According to r2SCAN meta-GGA, a (101̄0)-oriented surface of κ-Zr₉Mo₄B has a surface formation energy of 2.01 J m-2.
According to r2SCAN+U, a neutral oxygen vacancy in βII-Li₂CoSiO₄ (oxygen chemical potential at its upper limit) has a defect formation enthalpy ΔH_f of 5.89 eV.
According to r2SCANh, Li₁₆Tl₁₅CuZn₁₆S₃₂ [P1] (nonmagnetic calculation) has a formation energy of -0.95 eV atom⁻¹.
According to r2SCAN meta-GGA, TmPaTc2 [Fm-3m] has a mean atomic volume of 19.4 A^3/atom.
According to evGW0, Li2BeGeO4 [I-4] has a calculated band gap of 8.32 eV.
At the r2SCAN meta-GGA level, a (001)-oriented surface of PbZrO₃ [Pbam] shows an IE (semilocal DFT) of 5.18 eV and an electron affinity (semilocal DFT) of 1.91 eV.
According to r2SCAN+rVV10, a (131̄)-oriented surface of HfPd₅ [C2/m] has a surface formation energy of 1.89 J m-2.
At the r2SCAN+rVV10 level, a (001)-oriented surface of CuTaS₃ [Pnma] shows a surface formation energy of 0.33 J m-2.
At the r2SCAN+U level, Cu5O2(PO4)2 [P-1] shows a site magnetic moment (max.) of 0.70 μ_B, a magnetisation μ_0M of 0.00 T and an energy advantage of parallel spin alignment over the best alternative arrangement of -15.8 meV per magnetic atom.
According to r2SCAN meta-GGA, a neutral Se vacancy in Sc2InSe4 [Cmcm] (Se-rich) has a defect formation enthalpy ΔH_f of 1.71 eV.
According to r2SCAN+rVV10, the (10-12) surface of La3CuGeSe7 [P63] (remark: may be polar) has a surface formation energy of 0.76 J m-2.
At the TASK level, CaGaO(BO3) [Ccc2] shows a calculated min. direct gap minus E_g (TASK mGGA) of 0.08 eV.
According to r2SCAN meta-GGA, Zr23IrN12 [Pmm2] has a mean atomic volume of 15.9 A^3/atom.
At the the study of a defect (r2SCAN, against HSE06's band edges) level, copper incorporated on the aluminum sublattice in Al₄C₂SeS [I4̄] shows a defect formation energy E_f (E_F at midgap, most favorable chemical potentials) of 3.47 eV.
At the r2SCAN meta-GGA level, Ce₅Si₃ [P6₃/mcm] shows a site magnetic moment (max.) of 1.26 μ_B, a magnetisation μ_0M of 0.42 T and an absolute spin polarisation at the Fermi level of 80 %.
According to RPBE, a (0001)-oriented surface of CsAg [R3̄m] has a RPBE adsorption energy of H of 0.075 eV, an adsorption energy of CO calculated with the RPBE functional of -0.21 eV and a RPBE-calculated ΔE_ads(H) − ΔE_ads(CO) of 0.29 eV.
At the r2SCAN+rVV10 level, Bi₆TeO₁₂ [R3̄] shows an elongation of the Wulff shape of 1.85, an equilibrium crystal shape (ECS) flatness of 1, an area fraction of the dominant facet family in the Wulff shape of 66 %, a weighted surface energy of the Wulff shape of 0.53 J m-2, a formation energy of a 5-nanometer particle of -1.271 eV atom⁻¹ and a sphericity of the Wulff shape of 0.87.
According to r2SCANh, TaAl₁₅C₈ [P3m1] has a formation energy of -0.01 eV atom⁻¹.
As measured, ThTi2O6 (C2/c) has a volume of 12.11 Å³/atom (diffraction). At the HSE06 hybrid DFT level, ThTi2O6 [C2/c] shows a mean atomic volume of 12.1 A^3/atom.
At the r2SCAN meta-GGA level, a (112)-oriented surface of YAgSb₂ [P4/nmm] shows a work function Φ of 4.51 eV.
According to r2SCAN meta-GGA, a (201̄)-oriented surface of Ir₃₂In₁₅B₃₂P [C2/m] has a surface formation energy of 1.64 J m-2.
At the r2SCAN meta-GGA level, CaGd₂O₄ [Pnma] shows a magnetization M of 0.00 Bohr magnetons per atom.
According to r2SCAN meta-GGA, a (100)-oriented surface of TiAs₂ [Pnnm] has a work function Φ of 4.45 eV.
At the r2SCAN meta-GGA level, a (102)-oriented surface of Zr₃TiCu₂ [P4mm] shows a surface formation energy of 1.91 J m-2.